| Formula | Symmetry | System | Theory | Average volume per atom [Å3/atom] | lab value |
|---|---|---|---|---|---|
| 24R-silicon carbide | R3m | (0001)-plane biaxial strain: +3% | GFN1-xTB (tight binding) | 12 | unstrained SiC (24-layer polytype, R3m): volume = 10.37 Å³/atom (diffraction) |
| ordered AlP0.75As0.25 | Pm | (100)-plane biaxial strain: -1.5% | PBEsol | 21 | - |
| HfSi3C2Ge2 | Amm2 | - | PBEsol | 16 | - |
| Au3Cu3Sn5In | P3m1 | - | MACE-MPA-0 (machine-learned potential) | 22 | - |
| anatase HfO2 | I41/amd | - | r2SCAN+D3(BJ) | 14 | HfO2 (P21/c): volume = 11.53 Å³/atom (diffraction) |
| Ti2ZrCN2 | P3m1 | +2% uniaxial strain along [1-100] | PET-OMat-S (machine-learned potential) | 11 | - |
| ordered Cd0.5Zn0.5S | P6_3mc | (10-10)-plane biaxial strain: -1% | Stillinger-Weber (force field) | 22 | - |
| strontium zirconium selenide (SrZrSe3) | P6_3/mmc | - | r²SCAN | 28 | - |
| ordered PtGe0.5Si0.5 | Pmc2_1 | (001)-plane biaxial strain: +2% | PBEsol | 16 | - |
| Ge2N2O | Cmc21 | - | MACE-MPA-0 (machine-learned potential) | 14 | volume = 13.68 Å³/atom (diffraction) |
| Ga7N2As5 | R3m | - | LDA | 19 | - |
| GaAl2P3 | P3m1 | - | PBE | 21 | - |